DFT results

r²SCAN gives Ta3Ga2N in P4132 a Drude plasma energy ħΩ_p of 1.89 eV, a √⟨v_F²⟩ of 2.67 ×10⁵ m/s and a ρ0λ product of 41.0 ×10⁻¹⁶ Ω m².

r²SCAN predicts that Ca3Cu3(AsO4)4 in P21/c has a shortest As–O distance of 1.66 Å, a shortest Cu–O distance of 1.90 Å and a shortest Ca–O distance of 2.28 Å.

r²SCAN gives La2Ni4AgGe3 in P-4m2 a heat of formation of -0.6 eV atom⁻¹.

r2SCAN+rVV10 predicts that monoclinic TiTeSe in #10 has a Te-site Vzz of 11.7 ×10²¹ V/m², a quadrupole asymmetry parameter for tellurium of 0.82, a Se-site Vzz of -4.46 ×10²¹ V/m² and a quadrupole asymmetry parameter for selenium of 0.58.

r2SCAN+U gives monoclinic Pu2Cl3F in #12 a shortest Pu–F distance of 2.49 Å and a shortest Pu–Cl distance of 2.85 Å.

r²SCAN predicts that Mg2Ni3Ge in R-3m has an imaginary part of the interband dielectric function at 0.5 eV of 74, an imaginary part of the interband dielectric function at 0.75 eV of 58, an imaginary part of the interband dielectric function at 1 eV of 54, an imaginary part of the interband dielectric function at 1.25 eV of 36, an imaginary part of the interband dielectric function at 1.5 eV of 25 and an imaginary part of the interband dielectric function at 2 eV of 14.

r2SCAN+rVV10 predicts that monoclinic La3Au2As4 in #12 has an imaginary part of the interband dielectric function at 3 eV of 13 and an imaginary part of the interband dielectric function at 5 eV of 8.0.

r²SCAN gives monoclinic Ba6RhAu2O in #14 a mean net atomic charge of Ba from Bader analysis of 1.08 e, a mean net atomic charge of Rh from Bader analysis of -1.71 e, a mean net atomic charge of Au from Bader analysis of -1.63 e and a mean net atomic charge of O from Bader analysis of -1.50 e.

r2SCAN+rVV10 predicts that monoclinic Cs5KH6 in #12 has a calculated bandgap energy of 2.6 eV.

r²SCAN predicts that cubic La4MgRu in #216 has an electron population outside the atomic regions per formula unit of 0.12.

r2SCAN+rVV10 gives FrGaSeS in P-1 a mean net atomic charge of Fr from Bader analysis of 0.84 e, a mean net atomic charge of Ga from Bader analysis of 1.17 e, a mean net atomic charge of Se from Bader analysis of -0.94 e and a mean net atomic charge of S from Bader analysis of -1.07 e.

r²SCAN gives orthorhombic BaNi2Zn3 in #63 an imaginary part of the interband dielectric function at 0.5 eV of 93, an imaginary part of the interband dielectric function at 0.75 eV of 69, an imaginary part of the interband dielectric function at 1 eV of 39, an imaginary part of the interband dielectric function at 1.25 eV of 29, an imaginary part of the interband dielectric function at 1.5 eV of 22 and an imaginary part of the interband dielectric function at 2 eV of 12.

Experimentally, Ba(IO3)2·H2O (C2/c) has a bulk modulus of 37.2 GPa (single crystal, 295 K, high-pressure single-crystal X-ray diffraction to 15 GPa). r²SCAN gives monoclinic Ba(IO3)2·H2O in #15 a band gap pressure coefficient of -42.9 meV/GPa, a calculated band gap volume deformation potential of 1.42 eV, a calculated volume deformation potential of the minimum direct band gap of 1.33 eV and a bulk modulus under hydrostatic loading of 33.1 GPa.

r²SCAN gives tetragonal Y2PdN2 in #139 a real part of the dielectric function at 633 nm of -0.74 and an absorptive part ε2 of the complex permittivity for 633 nm light of 9.4.

r²SCAN gives hexagonal CaNi4Cu in #187 a bulk modulus B of 134 GPa.

r2SCAN+U gives trigonal KCoTeO6 in #149 a 5p orbital population per Te atom (occupied states) of 1.2, a DOS-weighted average of E − E_VBM over occupied Te 5p states of -4.90 eV, a 2p orbital population per O atom (occupied states) of 4.9 and a DOS-weighted average of E − E_VBM over occupied O 2p states of -2.26 eV.

r2SCAN+U gives triclinic Ti4VO8 in #1 a me* at 17° from [011] of 1.8 mₑ, a me* at 16° from [101] of 2.0 mₑ and a me* at 2° from [110] of 6.4 mₑ.

r²SCAN gives tetragonal Y2ScAs3 in #139 a calculated bandgap energy of 0.0 eV.

r²SCAN gives hexagonal YNiPtGa in #186 a PDOS(EF) of yttrium 4d orbitals per eV per atom of Y of 0.59, a PDOS(EF) of nickel 3d orbitals per eV per atom of Ni of 0.45, a PDOS(EF) of platinum 5d orbitals per eV per atom of Pt of 0.20, a PDOS(EF) of gallium 4s orbitals per eV per atom of Ga of 0.040 and a PDOS(EF) of gallium 4p orbitals per eV per atom of Ga of 0.67.

r²SCAN predicts that Ag5Au4Zn2 in P2/m has a bare Drude plasma energy of 6.36 eV, a lowest principal unscreened plasma frequency of 5.71 eV, a plasmonic figure of merit −ε′/ε″ at 633 nm of 1.8, a total solar absorptance of an opaque surface of 21 %, a fraction of daylight transmitted by a 10-nm-thick film of 38 % and a width of the hyperbolic frequency range of 0.00 eV.

r²SCAN gives LiCuF5 in C2/c a shortest Cu–F distance of 1.76 Å and a shortest Li–F distance of 1.89 Å.

r2SCAN+rVV10 gives monoclinic Sc5MgSb6 in #12 a 3d orbital population per Sc atom (occupied states) of 1.8, a DOS-weighted average of E − EF over occupied Sc 3d states of -1.81 eV, a 5s orbital population per Sb atom (occupied states) of 1.6, a DOS-weighted average of E − EF over occupied Sb 5s states of -8.92 eV, a 5p orbital population per Sb atom (occupied states) of 4.1 and a DOS-weighted average of E − EF over occupied Sb 5p states of -2.06 eV.

r2SCAN+U gives monoclinic Cs2CrPu3O12 in #12 an absolute value of eQV_zz/h at the chromium nucleus of 8.26 MHz and a highest zero-field quadrupole resonance frequency of the Cr nuclei of 4.18 MHz.

r2SCAN+rVV10 predicts that triclinic C30H30O4 in #2 has a shortest H–O distance of 1.00 Å, a shortest C–H distance of 1.08 Å, a shortest C–O distance of 1.25 Å and a NN C–C separation of 1.35 Å.